[G0W0+BSE] tetragonal carbon dioxide (CO2) in P4_2/mnm, #136, started as P42/mnm: binding energy E_bind of the lowest momentum-direct exciton = 4.693 eV, refractive index at 589 nm including excitonic effects = 1.486; vs lab value: CO2 (solid, Pa-3): refractive index 1.41 (at 589 nm)
[SevenNet-l3i5 (machine-learned potential)] orthorhombic Sn4Ag in Ccce, #68: enthalpy of formation = 0.02 eV atom⁻¹
[vdW-DF2] rhombohedral Bi2BaO4 in R-3m, #166: incompressibility = 60 GPa
[MS1] Ti4AuAsC2 in P-6m2: volume = 13.5 Å³ per atom
[PBEsol] hexagonal Cu3YB2 in P6/mmm, #191 (remark: without LO-TO splitting): maximum zone-center phonon frequency (no LO-TO splitting) = 452 1/cm
[r2SCAN] rutile NbO2 in P42/mnm: electronic DOS in a window of about ±0.2 eV centered on the Fermi energy = 0.468 states/eV per atom, energy per atom referenced to the I41/a structure = 51.14 meV per atom
[PBEsol] monoclinic sodium hydrogen selenide (NaHSe) in Cc, #9: volume = 24.3 Å³ per atom
[r2SCAN+D3(BJ)] trigonal ScGaN2 in P-3m1, #164: volume = 12.1 Å³ per atom
[LDA] monoclinic Ge3Si in P2_1/m, #11, +2% biaxial strain in the (001) plane, other dimensions held: min. optical phonon freq. at Γ (imag. as negative) = 61.42 1/cm
[r2SCAN] tetragonal YSrBaSbO6 in I-4, #82: enthalpy of formation = -3.00 eV atom⁻¹
[r2SCAN] orthorhombic Ag2Ir2Ca3SrN2 in Fmmm, #69: enthalpy of formation = -0.62 eV atom⁻¹
[r2SCAN] trigonal AgRuF6 in P-31c, #163, at 10 GPa: volume = 11.8 Å³ per atom
[r2SCAN] L10 FePd in P4/mmm (remark: doubtful: it includes the strain energy of another functional's geometry): enthalpy of formation = -0.11 eV atom⁻¹
[rev-vdW-DF2] SrClI in C2/m (remark: doubtful): orientationally averaged effective hole mass (harmonic average) = 1.586 m0
[r2SCAN] La4Co2ZnCd2 in Pm, +3% biaxial strain in the (001) plane: theoretical bandgap = 0.00 eV
[SCAN] orthorhombic Al4B3As7 in Imm2, #44 (remark: doubtful): conduction-band effective mass = 0.30 m0
[rev-vdW-DF2] Bi2Sb4SeTe8 in Cm: volume = 32.9 Å³ per atom
[PBEsol] CuMnO2 in R-3m: volume = 11.2 Å³ per atom; vs lab value: CuMnO2 (C2/m): volume 11.38 Å³/atom (diffraction)
[r2SCAN+D3(BJ)] monoclinic C2H16B9N in P2_1, #4 (remark: doubtful: the cell isn't fully relaxed): enthalpy of formation = -0.08 eV atom⁻¹
[SCAN+rVV10] FeNiHf2O6 in R3: enthalpy of formation = -2.82 eV atom⁻¹
[PET-OMAD-S (machine-learned potential)] SrMg5Ga2 in Immm (remark: without LO-TO splitting): maximum zone-center phonon frequency (no LO-TO splitting) = 267 1/cm
[PBEsol] Au4CdHgBr8 in Amm2 (remark: doubtful: it relaxed to a cell whose proportions differ from the given one's by over 8%): volume = 30.0 Å³ per atom
[r2SCAN] monoclinic PdPtGeSi in Pm, #6, +1% uniaxial strain along [001]: longest Pt bond length in the first coordination shell = 3.069 Å, ⟨ε⊥⟩ = -0.353 %
[PBEsol] orthorhombic Cu2TlCsI4 in I222, #23: conduction-band effective mass = 1.86 m0